First-principles data

1. NpAsTe (space group P4/nmm), +2% uniaxial strain along [001]: r2SCAN computed band gap 0.00 eV
2. intermetallic TiNb2Ga3 (space group #65), on the lattice of TiV2Ga3: r2SCAN density of states within about 0.2 eV of the Fermi level 0.331 states/eV per atom, shear modulus (Hill average) 84.62 GPa, Young's modulus (Hill average) 226.8 GPa, Poisson's ratio (Hill average) 0.340, longitudinal speed of sound in a polycrystal 6.370 km/s, transverse speed of sound in a polycrystal 3.137 km/s
3. Cd4S2SeTe (space group #156): r2SCAN density 5.227 g/cm³, mean distance to the nearest neighbour 2.605 Å, lattice constant a 4.325 Å, lattice constant c 28.25 Å, mean distance from the Cd site to its 4 nearest neighbours 2.653 Å
4. C4H12Br4FeAs (space group #216), +1.5% shear strain between [001] and [110]: HSE06+D3 computed band gap 3.21 eV
5. intermetallic PdZn7 (space group #225): WC computed band gap 0.00 eV
6. intermetallic NbAu (space group #123), +2% biaxial strain in the (001) plane: PBEsol volume 17.1 Å³ per atom
7. Mn5Ni6Si (space group Immm): PBEsol volume 11.5 Å³ per atom
8. MnCoGe (space group P-62m): r2SCAN (remark: doubtful: it relaxed to a cell whose proportions differ from the given one's by over 8%) formation energy -0.26 eV per atom
9. V10NbW (space group C2/m), C2/m order: r2SCAN+SOC computed band gap 0.00 eV
10. LaBiS (space group P4/nmm), -1.6% biaxial strain in the (001) plane: PET-OMat-S (machine-learned potential) volume 27.4 Å³ per atom
11. intermetallic Ta5Rh (space group #65): HSE03 volume 17.2 Å³ per atom
12. YReNi4 (space group F-43m): PBEsol density of states within about 0.2 eV of the Fermi level 1.250 states/eV per atom, spin polarisation near the Fermi level -0.75 %, largest spin moment on one atom 1.358 μB
13. barium aluminum zirconium oxide BaAl2ZrO6 (space group #121): r2SCAN electron effective mass 1.85 electron masses
14. zirconium gallium fluoride ZrGa2F8 (space group #12): GW (G₀W₀@r2SCAN) computed smallest direct gap 7.232 eV
15. tin sulfide SnS2 (space group #166): vdW-DF-C09 computed smallest direct gap 1.256 eV; vs experiment: SnS2 (P-3m1): smallest direct gap = 2.88 eV (optical measurement)
16. Sn3Si4Ge7 (space group #160), R3m order with 14% unlike pairs: AM05 volume 24.8 Å³ per atom
17. CH3GeNO (space group #62), at 4 GPa: DD-r2SCANH computed band gap 8.19 eV
18. Ga2Mg2S2Se3 (space group #164): HSE12 computed smallest direct gap 2.009 eV
19. gold yttrium oxide AuYO2 (space group #166): PBEsol computed band gap 2.56 eV
20. SO2 (space group #225): RPA@r2SCAN energy relative to the Aea2 structure 1771 meV/atom
21. cesium sodium chromium fluoride Cs2NaCrF6 (space group #225): HSE06 computed band gap 5.73 eV
22. intermetallic Fe2Al3 (space group #139): MACE-MPA-0 (machine-learned potential) lowest optical phonon at the zone centre (negative if imaginary) 170.1 cm⁻¹
23. chromium vanadium niobium nitride Cr2VNb2N5 (space group #2), P-1 order: r2SCAN volume 9.8 Å³ per atom
24. intermetallic CoAuCu4Sn6 (space group #164): PBEsol volume 18.5 Å³ per atom
25. bismuth chromium fluoride BiCrF6 (space group #148): HSE06 largest spin moment on one atom 2.865 μB
26. Ta3GaC2 (space group P63/mmc): HSE06 density of states within about 0.4 eV of the Fermi level 0.127 states/eV per atom
27. iron palladium nickel silicide Fe2Pd5Ni2Si (space group #123): OFR2 density of states within about 0.2 eV of the Fermi level 0.987 states/eV per atom, spin polarisation near the Fermi level -66.47 %, largest spin moment on one atom 3.021 μB
28. MoWS3Se, two-dimensional crystal, -1% uniaxial strain in its plane, at right angles to a shortest lattice vector: r2SCAN (remark: doubtful) hole mass (harmonic mean over directions) 0.489 m_e
29. Mg4Te2I3Br (space group #8): EV93 (remark: doubtful) electron effective mass 0.36 electron masses
30. stillwellite-type CaBPO5: TASK hole mass (harmonic mean over directions) 1.365 m_e
31. intermetallic WMoPt2 (space group #123): r2SCAN volume 15.3 Å³ per atom
32. Zr3GeO8 (space group #121), +1.6% uniaxial strain along [001]: AM05 computed band gap 4.12 eV